HSE06 run on MgCa₃O₄ [Cmmm, #65] finished: calculated minimum direct band gap = 5.67 eV
GGA-PBEsol run on C14 Zn₂Ti (112̄3) [P6₃/mmc, #194] finished: specific surface energy = 1.9 J m⁻²
r2SCAN+rVV10 run on BaP₃ [C2/m, #12] finished: enthalpy of formation = -0.8 eV atom⁻¹
r2SCAN+U+rVV10 run on CaCo₄Te₄O₁₂Br₂ [C2/c, #15] finished: bulk modulus B = 43 GPa
r2SCAN+rVV10, Reuss's bound at 300 K run on cubic aluminum antimonide finished: Reuss bulk modulus K_R at room temperature (r2SCAN) = 56.3 GPa [experiment: bulk modulus 58.2 GPa]
r²SCAN run on Cd₃Ni (221) [P4₂/mnm, #136], spin-unpolarized finished: specific surface energy = 1.0 J m⁻²
r²SCAN run on Sn₂Ba₃ [P4/mbm, #127] finished: D_calc = 4.99 g/cm^3, energy relative to competing phases = 93 meV per atom, crystal binding energy relative to isolated atoms = 3.22 eV atom⁻¹, total DOS at the Fermi energy = 1.00 per eV per atom
r²SCAN run on MnLa₂Sb₄ [P4̄m2, #115] finished: D_calc = 6.57 g/cm^3, energy relative to competing phases = 35 meV per atom, crystal binding energy relative to isolated atoms = 3.96 eV atom⁻¹, total DOS at the Fermi energy = 0.34 per eV per atom
r2SCAN+rVV10 run on AlGa₂AsSe₂S [Cm, #8] finished: magnetization M = 0.0 μB per atom
vdW-DF3-opt2 run on PdSO3 [P21/m] finished: D_calc = 4.30 g/cm^3, energy relative to competing phases = 42 meV per atom
r2SCAN+DMFT at 600 K with a fixed double counting, paramagnetic run on L12 AuFe₃, double counting: fixed, bands: r2scan, kelvin: 600 finished: band gap of the paramagnetic state from DMFT = 0.0 eV, largest long-lived local moment along one axis in paramagnetic DMFT = 2.08 μ_B, largest DMFT instantaneous on-site magnetic moment (z component) = 2.52 μ_B
HSE06 run on Ba₂P₂TeO₉ [P1̄, #2] finished: calculated minimum direct band gap = 5.17 eV
r²SCAN run on Rb2AlH5 [Pnma] finished: bulk modulus B = 22 GPa
r²SCAN run on Zr2Ti2C3 [C2/m] finished: enthalpy of formation = -0.9 eV atom⁻¹
r2SCAN+U run on iron metagermanate clinopyroxene [C2/c, #15] finished: G-modulus = 53 GPa, elastic modulus (E) = 139 GPa
r2SCAN+rVV10 run on magnesium scandium sulfide thiospinel finished: bulk modulus B = 78 GPa